Simulation summary

Calculations on Fe2In3Ru (#123) with PBEsol yield a magnetization M of 0.65 μB per atom.

Calculations on ZrMn2O6 (P-31m) with PBEsol (remark: not the ground state) yield a magnetization M of 0.67 μB per atom.

With r²SCAN+SOC, we obtain for FeNiPt2 (#123) a magnetization M of 1.27 μB per atom.

Calculations on SrIrFeB2 (I-4m2) with HISS yield a magnetization M of 0.60 μB per atom.

Calculations on Au2CrFePd8 (#69) with HISS (remark: not the ground state) yield a magnetization M of 0.66 μB per atom.

Calculations on MoTlOCl4 (C2) (+1.5% biaxial strain in the (100) plane, other dimensions held) with optB86b-vdW+U yield a magnetization M of 0.14 μB per atom.

Calculations on AlCo3Ge2 (#191) (on the lattice of SnCo3Ge2) with HSE03 yield a magnetization M of 0.22 μB per atom.

With OFR2, we obtain for PdNi5 (P-6m2) a magnetization M of 0.61 μB per atom.

Calculations on CoF6Pb (#148) with LDA yield a magnetization M of 0.40 μB per atom.

Experiment gives unstrained FeGaMn2 (tetragonal Heusler (D0_22-type), I4/mmm) a saturation moment per atom of 0.1775 μB (5 K, magnetometry). Calculations on FeGaMn2 (#216) (-1% biaxial strain in the (001) plane) with LDA (remark: doubtful) yield a magnetization M of 0.28 μB per atom.

Calculations on ordered TiCd0.75Hg0.25 (#139) with LDA yield a magnetization M of 0.00 μB per atom.

Calculations on Co4Pt5 (#139) with r2SCAN yield a magnetization M of 1.11 μB per atom.

With WC, we obtain for CoGeTi (#189) (+3.6% biaxial strain in the (0001) plane) a magnetization M of 0.19 μB per atom.

Calculations on B2CoMn2 (#65) with r2SCAN yield a magnetization M of 1.39 μB per atom.

Calculations on S4TiV (#10) (on the lattice of HfVS4) with LDA yield a magnetization M of 0.17 μB per atom.

Calculations on Mg2O8OsRu (#3) with PBEsol yield a magnetization M of 0.11 μB per atom.